Simulation summary

When Mn2O3 (Pbca) is measured, the ordered moment is 3.1 μB (for Mn, 2 K, neutron powder diffraction). At the PBEsol level, post-perovskite Mn2O3 (Cmcm) shows a density of states within about 0.2 eV of the Fermi level of 0.465 states/eV per atom, a spin polarisation near the Fermi level of 34.40 % and a largest spin moment on one atom of 4.058 μB.

At the PET-OMat-S (machine-learned potential) level, La2Y3PdPt (P-1) (+0.75% biaxial strain in the (001) plane) shows a volume of 28.7 Å³/atom.

According to HSE12, HfTiNbSn (P4mm) has a bulk modulus of 136 GPa.

According to PBEsol+DMFT, SnTlFe₆ (P4/mmm) (with the lattice vectors of Fe₆AlSn) has a largest lasting moment of a d shell in the paramagnet of 2.388 μB and a largest instantaneous moment of a d shell of 2.637 μB.

At the r2SCAN+D3(BJ) level, Ag₃LaO₄ (Pm3̄n) shows a density of states within about 0.4 eV of the Fermi level of 0.334 states/eV per atom.

According to PBEsol, Pb₃Pd₂RuMg₃ (P6̄2m) (remark: without LO-TO splitting) has a top optical phonon of 223 cm-1.

At the rev-vdW-DF2 level, Pt₂Zr₂Te₃Se₅ (Pm) (+1.6% strain along [010], no Poisson relaxation) shows a density of states within about 0.4 eV of the Fermi level of 0.262 states/eV per atom, an energy relative to the unstrained cell of 2.119 meV/atom and a uniaxial stress, positive in tension of 1.758 GPa.

According to r2SCAN, SnLi₂O₃ (Cmc2₁) has a calculated band gap of 2.71 eV.

According to PBEsol, Ga2SiSe (I-42d) has a bulk modulus of 62 GPa.

According to MACE-MPA-0 (machine-learned potential), NbCoSi (Imma) has a shear modulus (Hill average) of 131.1 GPa, a Young's modulus (Hill average) of 338.5 GPa, a Poisson's ratio (Hill average) of 0.291, a longitudinal speed of sound in a polycrystal of 7.626 km/s, a transverse speed of sound in a polycrystal of 4.140 km/s and an elastic Debye temperature of 584.5 K.

According to MACE-MPA-0 (machine-learned potential), NbCuAl (Imma) has a bulk modulus of 136 GPa.

According to BEEF-vdW, SnMgCu₄ (C2/m) (remark: doubtful: it includes the strain energy of another functional's geometry) has an energy of formation of 0.00 eV/atom.

According to r2SCAN+D3(BJ), WNbZr₂S₈ (Imm2) has a density of states within about 0.4 eV of the Fermi level of 0.261 states/eV per atom.

According to PBEsol, In₂MgSiN₄ (I4̄2m) (ε_biax = +0.8% in the (001) plane) has a calculated smallest direct gap of 1.436 eV.

According to r2SCAN, Sn2BO3Br (P321) (on the lattice of Pb2BO3Br) has an elastic constant C33 of 31.75 GPa, an elastic constant C44 of 10.25 GPa, a Poisson's ratio (Hill average) of 0.286, a longitudinal speed of sound in a polycrystal of 3.251 km/s, a transverse speed of sound in a polycrystal of 1.779 km/s and an elastic Debye temperature of 214.4 K.

Experimentally, VLaO4 (P21/c) has a volume of 13.91 Å³/atom (diffraction). According to HSE06, tetragonal VLaO₄ (I4₁/amd) has a volume of 15.1 Å³/atom.